DFT results

compound, space group, system, theory, remark, theoretical lowest direct band-gap energy E_dir [eV], experimental value
Hf2TiGeO8, No. 3, uniaxial [001] strain of -0.75%, DFT (r2SCAN), -, 3.492, -
PbZnTe2, No. 186, -, DFT-LDA, -, 0.815, -
InGaSeTe, No. 160, "biaxially strained by -3% in the (0001) plane, cell otherwise fixed", PBE+D3(BJ), doubtful: the gap is so narrow that the bands may be crossed or inverted, 0.069, -
Ca2ScNbO6, P4/mmm, -, PBE0, -, 3.391, -
ScNbO4, Pmn21, -2% uniaxial strain along [001], DFT (PBE), -, 2.505, "unstrained ScNbO4 (monoclinic wolframite-type, P2/c): band gap 4.8 eV (powder, UV-vis diffuse reflectance)"
MgCd2SSe2, No. 44, -1.2% biaxial strain parallel to (001), GLLB-SC, -, 2.456, -
AlInN2, No. 123, -, GW (G₀W₀@PBE), -, 3.032, "Al0.5In0.5N (alloy, wurtzite, P63mc): optical gap 2.56 eV (film, sputtered on sapphire, degenerate n-type 10^20-10^21 cm-3, Burstein-Moss shifted)"
barium oxide, No. 129, -, r²SCAN+rVV10, -, 3.952, "BaO (NaCl type, Fm-3m): smallest direct gap 3.98 eV (single crystal, 2 K, direct gap at X point)"
niobium iron antimonide, No. 216, -, WC, -, 1.192, -
Mo2S3Se, No. 156, -, GW (G₀W₀@PBE), -, 1.741, -
PZT 50/50, No. 123, -, PBEsol0, -, 3.541, -
K3NaCr2O8, No. 164, "[0001] axis strained by -3%, remaining dimensions unchanged", DFT (r2SCAN), -, 3.131, -
ScInAl2O6, No. 164, under 6 GPa pressure, DFT (PBEsol), -, 3.290, -
Ru2GeSi, No. 4, +0.5% biaxial strain parallel to (001), HSE06@PBE, "doubtful: the step to a band edge, which was taken from another method's bands, may not hold here", 0.329, "unstrained RuSi0.5Ge0.5 (alloy, P213): band gap 0.2 eV (electrical transport)"
Y2TaNbO8, No. 5, "biaxially strained by +2% in the (001) plane, cell otherwise fixed", DFT (PBEsol), -, 3.903, -
γ-triphosphorus pentanitride, -, -1.2% biaxial strain parallel to (001), DFT-LDA, -, 3.094, -
cadmium metastannate, No. 62, -, PBE0@PBE, -, 2.853, optical gap 3.0 eV (at an unstated temperature)
Mg6ZnO7, R-3m, -, DFT (PBE), -, 3.568, -
NaH4BO4, P21/c, -, PBE0@PBE, -, 7.779, -
indium monosulfide, No. 194, -, PBE+D3(BJ), -, 0.779, "InS (β, orthorhombic): smallest direct gap 2.58 eV"
ScTeCl, -, "atomically thin sheet, uniaxial strain of -1% parallel to the shortest primitive vector", DFT (r2SCAN), -, 2.437, -
Sn2SeS, -, atomically thin sheet, rev-vdW-DF2, -, 1.076, -
Mo2S3Te, No. 156, uniaxial [0001] strain of +0.75%, B3LYP, -, 1.768, -
Sr2GaTaO6, I4/m, -3% uniaxial strain along [001], DFT (PBE), -, 4.072, -
Pb2CaMoO6, No. 225, -, PBE+U, -, 1.965, -
CaPbZr2O6, No. 25, under 2.5 GPa pressure, HSE06@PBE, -, 4.657, -
In4Se3S, No. 156, +2.25% shear deformation between [11-20] and [0001], DFT-LDA, -, 0.277, -
GaAl3N4, No. 156, -, HSE06@PBE, -, 4.707, "Al0.75Ga0.25N (alloy, wurtzite, P63mc): band gap 5.25 eV (film, 300 K, deep-UV photoluminescence)"
HfZrTiGeO8, No. 82, -, hybrid DFT (HSE06), -, 5.151, -
O3-NaScO2, No. 166, +4.5% biaxial strain parallel to (0001), GW (G₀W₀@PBE), -, 6.348, -
Sn3Ge5S4Se4, -, "atomically thin sheet, +2% in-plane biaxial strain", hybrid DFT (HSE06), -, 1.427, -
HfSi2O6, No. 21, -, hybrid DFT (HSE06), -, 6.965, -